zincite (ZnO), +1% biaxial strain parallel to (0001) by HSE06 -> calculated Eg^dir 2.519 eV [lab value: unstrained ZnO (P63mc): band gap = 3.37 eV (powder, 10 K, photoluminescence)]
cubic ZnSe, -1% uniaxial deformation along [001] by PBEsol -> CBM effective mass 0.09 mₑ [lab value: unstrained ZnSe (cubic, F-43m): electron mass = 0.16 m_e]